First-principles data

According to r2SCAN, a 2D sheet of GeTiO3 [R-3] (1L) has an E_vac − E_VBM of 6.06 eV.
At the LDA level, a 2D sheet of hafnium zirconium selenide (HfZr2Se6) [R-3] (N = 3 layers) shows an E_vac − E_VBM of 5.80 eV.
According to PBE, a (11-20) slab of mercury zinc sulfide (HgZnS2) [P3m1] (slab thickness = 5.9 Å) has an E_vac − E_VBM of 5.98 eV.
According to r2SCAN, a (11-20) slab of VGe2Sb [R3m] (slab thickness = 3.6 Å) has an E_vac − E_VBM of 4.93 eV.
According to PBEsol, a (110) slab of tetragonal SiS2 [I-42d] (slab thickness = 11.4 Å) has an E_vac − E_VBM of 6.72 eV.
According to rev-vdW-DF2, a sheet of orthorhombic GeS [Pnma] (2 layers) has an E_vac − E_VBM of 5.11 eV. In experiments on GeS (orthorhombic (GeS-type, Pnma)), the ionisation energy is 5.7 eV (photoemission).
According to revPBE, a (010) slab of Ga3AlP2As2 [Cm] (slab thickness = 9.8 Å) has an E_vac − E_VBM of 5.15 eV.
At the HSE06@PBE level, a thin (110)-oriented layer of potassium sodium hydride (KNaH2) (thickness ≈ 10 Å, indexed as {100} in the underlying cubic cell, Tl substituted for the outermost K) shows an E_vac − E_VBM of 3.80 eV.
According to PBE, a (010) slab of In2SnSiO7 [Cm] (slab thickness = 13.3 Å) has an E_vac − E_VBM of 6.77 eV.
At the SCAN level, a (100) slab of GeSiO4 [P-42_1m] (slab thickness = 8.6 Å) shows an E_vac − E_VBM of 8.87 eV.
At the PBEsol level, the (110) surface of Pb5SSe4 [I4/mmm] (9.1 Å film) shows an E_vac − E_VBM of 4.44 eV.
At the PBEsol level, a (100) slab of Ga3AsSb2 [I-4m2] (slab thickness = 4.2 Å) shows an E_vac − E_VBM of 4.82 eV.